{"formula": "zirconyl sulfate", "sg": "P4/nmm, tetragonal", "xc": "HSE", "calculated min. direct gap [eV]": 5.38}
{"formula": "HfSeS", "sg": "P21/m, monoclinic", "xc": "HSE", "calculated min. direct gap [eV]": 1.69}
{"formula": "Li10Ti2Si3O15", "sg": "Cmc21, orthorhombic", "xc": "HSE", "calculated min. direct gap [eV]": 5.63}
{"formula": "K2FeGaTe4", "sg": "I-42m", "xc": "HSE", "calculated min. direct gap [eV]": 1.68}
{"formula": "germanium dichloride", "sg": "Pnma, orthorhombic", "xc": "HSE", "calculated min. direct gap [eV]": 3.97}
{"formula": "thallium gallium diselenide", "sg": "I4/mcm, tetragonal", "xc": "r²SCAN+rVV10", "calculated min. direct gap [eV]": 0.74}
{"formula": "Pb2ThO4", "sg": "I4/mmm, tetragonal", "xc": "HSE", "calculated min. direct gap [eV]": 2.83, "ρ [g/cm^3]": 8.88, "formation energy ΔE_cp relative to the most competing phases [meV/atom]": 31}
{"formula": "CaSb2S4", "sg": "R-3m, rhombohedral", "xc": "HSE", "calculated min. direct gap [eV]": 1.47}
{"formula": "Na4Sb(PO4)3", "sg": "R32, rhombohedral", "xc": "HSE", "calculated min. direct gap [eV]": 5.08}
{"formula": "α-cadmium sulfate", "xc": "HSE", "calculated min. direct gap [eV]": 5.44}
{"formula": "Ba2ScSbO6", "sg": "Fm-3m", "xc": "HSE", "calculated min. direct gap [eV]": 5.48, "measured": "band gap 4.2 eV (powder, diffuse reflectance)"}
{"formula": "Li4(BH4)Cl3", "sg": "Cc, monoclinic", "xc": "HSE", "calculated min. direct gap [eV]": 7.65}